DFT results

r²SCAN gives the (010) surface of FeP4 [C2221] (10.1 Å film) a calculated band gap of 0.31 eV. In experiments on bulk FeP4 (monoclinic, P21/c), the band gap is 0.32 eV (300 K, thermal gap, twice the resistivity activation energy, resistivity vs temperature).
HSE06 predicts that AlB2-type YB<sub>2</sub> (10-11) (d<sub>slab</sub> = 6.8 Å) has a calculated band gap of 0.00 eV. As measured, bulk YB2 (P6/mmm) has a band gap of 0 eV (metallic, no gap).
PBEsol predicts that BaPb<sub>4</sub>Se<sub>5</sub> (010) [Immm, No. 71] (d<sub>slab</sub> = 9.3 Å) has a calculated band gap of 1.05 eV.
HSE06 gives NbV<sub>5</sub>W<sub>4</sub> [P4/mmm, No. 123] a calculated band gap of 0.00 eV.
PBEsol gives SrMgZnGe<sub>2</sub> (100) [I-4m2, No. 119] (d<sub>slab</sub> = 10.9 Å) a calculated band gap of 0.00 eV.
vdW-DF2 predicts that a sheet of Mg2CoBr6 [P-31m] (2 layers) has a calculated band gap of 0.50 eV.
PBEsol+DMFT predicts that RuBiSb (010) [P2<sub>1</sub>/c, No. 14] (d<sub>slab</sub> = 10.2 Å) has a calculated band gap of 0.00 eV.
HISS predicts that the (100) surface of Fr2SnI4 [I4/mmm] (12.3 Å film) has a calculated band gap of 2.11 eV.
HSE03 predicts that a (010) film of HfZr<sub>3</sub>Nb (~14 Å thick, indexed on the ordered crystal's axes, outermost Zr replaced by Ti) has a calculated band gap of 0.00 eV.
HSE12s predicts that the (001) surface of CsO4Br [I41/amd] (7.4 Å film) has a calculated band gap of 6.47 eV.
rev-vdW-DF2 gives Ta4Pd [P-1] a calculated band gap of 0.00 eV.
PBEsol+D3 gives the (010) surface of CdZnS2 [Cm] (9.8 Å film) a calculated band gap of 2.06 eV.
rev-vdW-DF2 predicts that ordered SnS<sub>1.5</sub>Se<sub>0.5</sub> [C2/m, No. 12] has a calculated band gap of 0.79 eV.
MS-PBEl gives AsLi2S2Se2Tl [Fmm2, orthorhombic] (remark: doubtful: it relaxed to a cell whose proportions differ from the given one's by over 8%) a calculated band gap of 1.44 eV.
HSEsol gives SrY<sub>4</sub>Se<sub>5</sub> [C2/m, No. 12] a calculated band gap of 0.00 eV.
HSE06 predicts that MgNi<sub>6</sub>As<sub>2</sub>P<sub>2</sub> [Amm2, No. 38] has a calculated band gap of 0.00 eV.
r²SCAN gives a (10-10) film of RbVBr<sub>3</sub> (approximately 13 Å thick) a calculated band gap of 1.51 eV.
HSE06 predicts that a (100) film of Mn<sub>2</sub>Ga<sub>5</sub> (approx. thickness 9 Å, Sn instead of the outermost Ga) has a calculated band gap of 0.00 eV.
HSE06 gives ScVSb (001) [Pnma, No. 62] (d<sub>slab</sub> = 12.6 Å) a calculated band gap of 0.00 eV.
PBEsol predicts that Hf<sub>3</sub>Nb<sub>2</sub>C<sub>3</sub>N<sub>2</sub> (110) [I4/mmm, No. 139] (d<sub>slab</sub> = 9.0 Å) has a calculated band gap of 0.00 eV.
HSE06 gives Cu<sub>3</sub>Ge [Pm-3m, No. 221] a calculated band gap of 0.00 eV.
PBEsol gives RbGaF<sub>3</sub> [P-1, No. 2] a calculated band gap of 4.43 eV.
HSE03 predicts that NiAu<sub>6</sub>Cu<sub>5</sub> (001) [Immm, No. 71] (d<sub>slab</sub> = 6.0 Å) has a calculated band gap of 0.00 eV.
EV93 predicts that ZnCN<sub>2</sub> [I-42d, No. 122] has a calculated band gap of 4.02 eV. In experiments on ZnCN2 (I-42d), the band gap is 4.32 eV (indirect gap).
r²SCAN gives BaScIrO<sub>6</sub> (11-20) [P312, No. 149] (d<sub>slab</sub> = 8.0 Å) a calculated band gap of 0.00 eV.
HSE06 predicts that Au3In3BiSb2 [P3m1] has a calculated band gap of 0.00 eV.
PBEsol gives RuPd<sub>3</sub>SiGe<sub>3</sub> [Pm, No. 6] a calculated band gap of 0.00 eV.
HSEsol predicts that ThIrSi<sub>3</sub> (100) [I4mm, No. 107] (d<sub>slab</sub> = 6.4 Å) has a calculated band gap of 0.00 eV. Measurements on bulk ThIrSi3 (tI10, I4mm) find a band gap of 0 eV (a metal, no gap).
r²SCAN+SOC gives Au<sub>3</sub>Ag<sub>7</sub> (100) [C2/m, No. 12] (d<sub>slab</sub> = 14.4 Å) a calculated band gap of 0.00 eV.
PBEsol predicts that ZrNbW<sub>2</sub>N<sub>4</sub> [P-6m2, No. 187] has a calculated band gap of 0.00 eV.
r²SCAN gives the (110) surface of V3Mn [Fm-3m] (6.1 Å film) a calculated band gap of 0.00 eV.
HSE06 predicts that CuAl<sub>5</sub> (101) [P4/mmm, No. 123] (d<sub>slab</sub> = 10.9 Å) has a calculated band gap of 0.00 eV.